1. Pb2SSe (R-3m): PET-OMat-S (machine-learned potential) average volume per atom 28.5 Å³ per atom
2. BiTiO3 (R3m): r2SCAN meta-GGA average volume per atom 12.7 Å³ per atom
3. InGaN2 (Cm), under uniaxial strain of +0.5% in the [010] direction: PET-OMat-S (machine-learned potential) average volume per atom 13.8 Å³ per atom
4. wurtzite InAs (P63mc): GFN1-xTB (tight binding) average volume per atom 28.1 Å³ per atom [experiment: InAs (F-43m): volume = 27.79 Å³/atom (diffraction)]
5. Bi2Ni4O9 (P21): PBE+U average volume per atom 12.9 Å³ per atom
6. GaAlN2 (Cm), +2% biaxial strain parallel to (010): DFT (PBE) average volume per atom 11.5 Å³ per atom
7. zinc-blende SnC: PET-MAD-S 1.6 (machine-learned potential) average volume per atom 16.1 Å³ per atom
8. PbHfN2 (P4/nmm): r2SCAN meta-GGA average volume per atom 16.1 Å³ per atom
9. α-cristobalite SiO2 (P41212), +3% biaxial strain parallel to (110): PET-OMAD-S (machine-learned potential) average volume per atom 15.8 Å³ per atom [experiment: unstrained SiO2 (P41212): volume = 14.11 Å³/atom (10 K, diffraction)]
10. W2MoSi6 (C222), +2.4% biaxial strain parallel to (100): MACE-MPA-0 (machine-learned potential) average volume per atom 13.9 Å³ per atom
11. YScB2O6 (R-3), +2% biaxial strain parallel to (0001): r2SCAN meta-GGA average volume per atom 11.1 Å³ per atom
12. t-HfO2, under uniaxial strain of +2% in the [001] direction: DFT (PBE) average volume per atom 11.4 Å³ per atom [experiment: unstrained HfO2 (P21/c): volume = 11.53 Å³/atom (diffraction)]